Task: estimate the MACE-MPA-0 (machine-learned potential) result for Sn_Ti in TiS2 (titanium sulfide) [I41/amd, no. 141] (1 in 8).
Answer: substitutional energy 2.84 eV

Q: What does r2SCAN meta-GGA give for Ga4Al4N7As [Cm, no. 8]?
A: The lattice constant a is 21.96 Å, the cell length b is 3.242 Å, the lattice constant c is 5.643 Å and the β (conventional cell) is 104.8 deg.

Q: What does r2SCAN meta-GGA give for a (010)-oriented surface of SnTaNbO6 (tin tantalum niobium oxide) [Cm, no. 8] (7.7 Å film)?
A: The computed Eg is 2.85 eV.

Q: What does DFT (PBEsol) give for Hg3Mg6Se4S2Te3 [Cm, no. 8]?
A: The CBM effective mass is 0.07 m_0.

Q: What does v2-sregTM give for NaOsOCl4 [C2/m, no. 12] (remark: doubtful)?
A: The spin polarisation in the vicinity of the Fermi level is -57.26 % and the largest atomic spin magnetic moment is 0.624 μ_B.

Q: What does DFT (PBEsol) give for a (110)-oriented surface of Cu2HgGeSe2Te2 [Fmm2, no. 42] (8.9 Å film)?
A: The electron affinity (EA) is 4.74 eV.

Q: What does DFT (PBEsol) give for a (10-10)-oriented surface of LaPdHg intermetallic [P-62m, no. 189] (13.4 Å film)?
A: The DOS near EF (about ±0.2 eV) is 0.777 states/eV per atom.

Q: What does r2SCAN meta-GGA give for a (10-10)-oriented surface of ScHf2N3 (scandium hafnium nitride) [P-3m1, no. 164] (11.0 Å film)?
A: The surface formation energy is 3.08 J/m2.

Q: What does HSE06 hybrid DFT give for In_P (site 2 of 5) in BeP2 (beryllium phosphide) [C2/c, no. 15] (1 in 32) (remark: doubtful: it includes the strain energy of another functional's geometry)?
A: The substitutional energy is 2.62 eV.

Task: estimate the MACE-MPA-0 (machine-learned potential) result for the (110) surface of Pd4Te [P-421c] (7.6 Å film).
Answer: surface formation energy 0.96 J/m2

Q: What does r2SCAN meta-GGA give for Mg_Na in NaGaO2 (sodium gallium oxide) [I-42d, no. 122] (1 in 8)?
A: The computed largest energy gap near the Fermi level is 3.150 eV and the computed gap between the highest occupied and lowest unoccupied levels is 0.000 eV.

Q: What does HISS give for H_i[0] in Y2MnNiO6 (yttrium manganese nickel oxide) [C2/m, no. 12] (40-atom cell)?
A: The computed largest energy gap near the Fermi level is 3.286 eV, the computed gap between the highest occupied and lowest unoccupied levels is 3.286 eV, the total magnetization of the cell is 21 μ_B and the largest atomic spin magnetic moment is 2.867 μ_B.
In experiments on Y2MnNiO6 (P21/c), the optical gap is 1.68 eV (assuming direct allowed transitions, at an unstated temperature, from a Tauc plot of absorption, on a polycrystal with some impurity phases).

Q: What does BEEF-vdW give for N_i[0] in Sr3CaAl8 intermetallic [P3m1, no. 156] (36-atom cell, from the pure elements) (remark: doubtful: it includes the strain energy of another functional's geometry)?
A: The E_form is -0.65 eV.

Task: estimate the DFT (PBEsol) result for CaZn2GaAl [I-4m2].
Answer: DOS near EF (about ±0.4 eV) 0.343 states/eV per atom

Task: estimate the DFT (PBEsol) result for a (010)-oriented surface of YPd6Zn5 intermetallic [Cmmm, no. 65] (12.3 Å film).
Answer: surface formation energy 1.60 J/m2

Q: What does r2SCAN meta-GGA give for IrNiRu2Cu2 intermetallic [C2/m, no. 12]?
A: The DOS near EF (about ±0.4 eV) is 0.994 states/eV per atom.

Q: What does HISS+SOC give for SrTe (strontium telluride) [P63/mmc, no. 194]?
A: The computed Eg^dir is 2.926 eV.
As measured, SrTe (Fm-3m) has a smallest direct gap of 3.6 eV (optical spectroscopy).

Q: What does r²SCAN+SOC give for Hf2RuSi2 [P4/mbm] (remark: doubtful: it includes the strain energy of another functional's geometry)?
A: The formation energy per atom is -0.93 eV atom⁻¹.

Q: What does DFT (PBEsol) give for Ni substituting for Sb (3-fold site) in Sb4Te3 [R-3m] (1 in 16)?
A: The substitutional energy is 1.06 eV.

Q: What does mBEEF give for V4Pt5Pd intermetallic [P4/mmm, no. 123]?
A: The DOS near EF (about ±0.4 eV) is 0.689 states/eV per atom.

Task: estimate the HSE06 hybrid DFT result for the (101) surface of BaZnSe2 [P42/m] (12.8 Å film).
Answer: computed Eg^dir 2.979 eV

Q: What does DFT (PBEsol) give for HfTa3C2As2 [P3m1, no. 156]?
A: The minimum optical phonon frequency ω_min at the Γ point (imaginary modes negative) is 85.55 cm-1.

Task: estimate the r2SCAN meta-GGA result for a (100)-oriented surface of In2Te (indium telluride) [C2/m, no. 12] (12.5 Å film).
Answer: DOS near EF (about ±0.2 eV) 0.215 states/eV per atom

Q: What does HSE06 hybrid DFT give for A15 Nb3Ge [Pm-3n, no. 223]?
A: The formation energy per atom is -0.38 eV atom⁻¹.